| compound | symmetry | system | method | remark | result | expt. |
|---|---|---|---|---|---|---|
| Mo3Ag | Pm-3n | - | LDA+SOC | - | D(E) averaged from about 0.2 eV below to about 0.2 eV above EF 0.725 states/eV per atom | - |
| CsRbHgF₆ | No. 156 | - | r2SCAN | doubtful: the average over energy may be far from the value at the Fermi level itself, and can even change the other way | D(E) averaged from about 0.2 eV below to about 0.2 eV above EF 1.073 states/eV per atom | - |
| ErCu₄Zn | No. 216 | in the unit cell of ScCu₄Zn | r2SCAN | - | D(E) averaged from about 0.2 eV below to about 0.2 eV above EF 0.530 states/eV per atom; spin polarization near EF -17.53 %; largest atomic spin magnetic moment 2.838 μB | - |
| NiSe₂ | No. 164 | (0001)-plane biaxial strain: +2.4%, cell clamped out of plane | HSE06+D3(BJ) | - | D(E) averaged from about 0.2 eV below to about 0.2 eV above EF 0.361 states/eV per atom; Fermi-surface average of vF 5.377 10⁵ m/s; energy relative to the unstrained structure 15.65 meV per atom; mean in-plane stress (negative in compression) 5.895 GPa | - |
| Al₄BSb₅ | No. 160 | - | LAK | - | D(E) averaged from about 0.2 eV below to about 0.2 eV above EF 0.026 states/eV per atom | - |
| Ta₂W₂Ti | No. 12 | - | HSE03+SOC | - | D(E) averaged from about 0.2 eV below to about 0.2 eV above EF 0.798 states/eV per atom | - |
| PdCuMg₂ | No. 123 | - | PBEsol | doubtful | D(E) averaged from about 0.2 eV below to about 0.2 eV above EF 0.303 states/eV per atom; Fermi-surface average of vF 9.326 10⁵ m/s | - |
| Ta₂SiC | No. 71 | - | PBEsol | - | D(E) averaged from about 0.2 eV below to about 0.2 eV above EF 0.301 states/eV per atom; Fermi-surface average of vF 5.334 10⁵ m/s; isotropic shear modulus μ (Hill approximation) 103.9 GPa; Hill Young's modulus EH 263.9 GPa; Poisson's ratio νH in the Hill approximation 0.270; isotropic aggregate VP 5.317 km/s | - |
| Ru₂RhPt | No. 10 | - | r2SCAN | doubtful: the average over energy may be far from the value at the Fermi level itself, and can even change the other way | D(E) averaged from about 0.2 eV below to about 0.2 eV above EF 1.185 states/eV per atom | - |
| LaCo₂B₂ | No. 70 | - | PBEsol | - | D(E) averaged from about 0.2 eV below to about 0.2 eV above EF 0.460 states/eV per atom | - |
| HfCuZn₂ | No. 216 | - | rSCAN | - | D(E) averaged from about 0.2 eV below to about 0.2 eV above EF 0.306 states/eV per atom; Fermi-surface average of vF 7.647 10⁵ m/s | - |
| Cu2MnGeS2Te2 | Fmm2 | - | optB88-vdW | - | D(E) averaged from about 0.2 eV below to about 0.2 eV above EF 0.188 states/eV per atom; spin polarization near EF 3.63 %; largest atomic spin magnetic moment 4.070 μB | - |
| AlTe | No. 225 | - | r²SCAN+SOC | - | D(E) averaged from about 0.2 eV below to about 0.2 eV above EF 0.447 states/eV per atom; Fermi-surface average of vF 9.614 10⁵ m/s | - |
| TiNiCuAl | No. 216 | (001)-plane biaxial strain: +1%, cell clamped out of plane | SCAN+rVV10 | - | D(E) averaged from about 0.2 eV below to about 0.2 eV above EF 0.487 states/eV per atom; Fermi-surface average of vF 3.416 10⁵ m/s; energy relative to the unstrained structure 2.697 meV per atom; mean in-plane stress (negative in compression) 3.558 GPa | - |
| LaCu₂GaGe | No. 107 | - | LDA | - | D(E) averaged from about 0.2 eV below to about 0.2 eV above EF 0.372 states/eV per atom | - |
| Co₂B | No. 140 | (001)-plane biaxial strain: +1.6%, cell clamped out of plane | AM05+SOC | - | D(E) averaged from about 0.2 eV below to about 0.2 eV above EF 1.148 states/eV per atom; largest atomic spin magnetic moment 1.050 μB; maximum absolute local orbital moment 0.040 μB | unstrained Co2B (tetragonal CuAl2-type, I4/mcm): ordered moment 0.8 μB (for Co) |
| Zr₂Pd₃Ag | No. 99 | - | LAK | - | D(E) averaged from about 0.2 eV below to about 0.2 eV above EF 0.355 states/eV per atom | - |
| HfZrMn₄ | No. 216 | under uniaxial strain of -0.5% in the [110] direction | AM05 | - | D(E) averaged from about 0.2 eV below to about 0.2 eV above EF 1.095 states/eV per atom; spin polarization near EF 36.52 %; largest atomic spin magnetic moment 0.812 μB | - |
| Au₃Al | No. 166 | - | HSE12s | - | D(E) averaged from about 0.2 eV below to about 0.2 eV above EF 0.238 states/eV per atom | - |
| TiNbRh₄Al₂ | No. 25 | - | GAM | doubtful: the average over energy may be far from the value at the Fermi level itself, and can even change the other way | D(E) averaged from about 0.2 eV below to about 0.2 eV above EF 0.741 states/eV per atom | - |
| TiNi₂ | No. 63 | +2% strain along [010], no Poisson relaxation | r²SCAN+rVV10 | doubtful: the average over energy may be far from the value at the Fermi level itself, and can even change the other way | D(E) averaged from about 0.2 eV below to about 0.2 eV above EF 0.861 states/eV per atom | - |
| TiPtZn | No. 99 | - | SOGGA | - | D(E) averaged from about 0.2 eV below to about 0.2 eV above EF 0.798 states/eV per atom | - |
| Ti₃Mg₂ | No. 166 | -0.8% (0001) biaxial strain | LDA+SOC | - | D(E) averaged from about 0.2 eV below to about 0.2 eV above EF 1.546 states/eV per atom; largest atomic spin magnetic moment 0.630 μB; maximum absolute local orbital moment 0.013 μB | - |
| TaNb2W3 | P4/mmm | - | HSE06 | - | D(E) averaged from about 0.2 eV below to about 0.2 eV above EF 0.641 states/eV per atom | - |